Computed values

- GaIn2Sc3N6 (P3m1), [1-100], [0001] shear strain component = +1.12%: DFT (PBEsol) (remark: doubtful) orientationally averaged electronic relative permittivity εr,∞ 6.889, zero-frequency electronic refractive index (directional average) 2.625
- PbCsO6I (P312), P = 20 GPa: DFT (PBEsol) (remark: doubtful) orientationally averaged electronic relative permittivity εr,∞ 4.535, zero-frequency electronic refractive index (directional average) 2.130
- MgCa2PAs (Cmc2_1): r2SCAN+D3(BJ) orientationally averaged electronic relative permittivity εr,∞ 7.421, zero-frequency electronic refractive index (directional average) 2.724
- Al2CuS3Br (Cm): DFT (r2SCAN) orientationally averaged electronic relative permittivity εr,∞ 4.812, zero-frequency electronic refractive index (directional average) 2.194
- ScSO (Cm): DFT (PBEsol) orientationally averaged electronic relative permittivity εr,∞ 7.357, zero-frequency electronic refractive index (directional average) 2.712
- MgZn4SeTe4 (Imm2), -1.2% uniaxial strain along [001]: DFT (PBEsol) (remark: doubtful) orientationally averaged electronic relative permittivity εr,∞ 8.035, zero-frequency electronic refractive index (directional average) 2.835
- TiFr2Cl6 (Fm-3m): DFT (r2SCAN) orientationally averaged electronic relative permittivity εr,∞ 2.993, zero-frequency electronic refractive index (directional average) 1.730, birefringence Δn (ne − no) 0.000
- AlInSc6N8 (R3m): DFT (PBEsol) (remark: doubtful) orientationally averaged electronic relative permittivity εr,∞ 10.38, Tr(κL)/3 at 300 K 11.35 W m⁻¹ K⁻¹, lattice contribution to the thermal conductivity normal to the c axis at 300 K 12.79 W m⁻¹ K⁻¹, c-axis lattice thermal conductivity at 300 K 8.481 W m⁻¹ K⁻¹, directionally averaged lattice thermal conductivity at 300 K without isotope scattering 11.36 W m⁻¹ K⁻¹, zero-frequency electronic refractive index (directional average) 3.222
- Li2LaAlTe4 (P2/m): DFT (r2SCAN) (remark: doubtful) orientationally averaged electronic relative permittivity εr,∞ 8.923, zero-frequency electronic refractive index (directional average) 2.987
- InPSSe3 (P1): DFT (r2SCAN) orientationally averaged electronic relative permittivity εr,∞ 6.008, zero-frequency electronic refractive index (directional average) 2.451
- SrGa2Ge2O8 (P-3): DFT (r2SCAN) orientationally averaged electronic relative permittivity εr,∞ 2.835, zero-frequency electronic refractive index (directional average) 1.684, birefringence Δn (ne − no) -0.002
- ZnMgKBO3Br2 (R3): r2SCAN+D3(BJ) orientationally averaged electronic relative permittivity εr,∞ 2.419, zero-frequency electronic refractive index (directional average) 1.556, birefringence Δn (ne − no) 0.017
- SnHfSi2O7 (C2): DFT (PBEsol) orientationally averaged electronic relative permittivity εr,∞ 4.129, zero-frequency electronic refractive index (directional average) 2.032
- Sr2Ca2SbBiO (I4mm): DFT (r2SCAN) (remark: doubtful: two programs disagree under PBEsol) orientationally averaged electronic relative permittivity εr,∞ 7.804, zero-frequency electronic refractive index (directional average) 2.794
- cubic zinc telluride, [110], [001] shear strain component = +4.5%: DFT (LDA) (remark: doubtful) orientationally averaged electronic relative permittivity εr,∞ 9.555, zero-frequency electronic refractive index (directional average) 3.091; vs lab value: unstrained ZnTe (F-43m): refractive index = 2.719 (at 2000 nm, 293 K, recommended fit to published measurements); unstrained ZnTe (zincblende, F-43m): electronic permittivity = 7.3
- Zn2CdSe3 (Imm2), P = 1 GPa: DFT (PBEsol) (remark: doubtful) orientationally averaged electronic relative permittivity εr,∞ 7.630, zero-frequency electronic refractive index (directional average) 2.762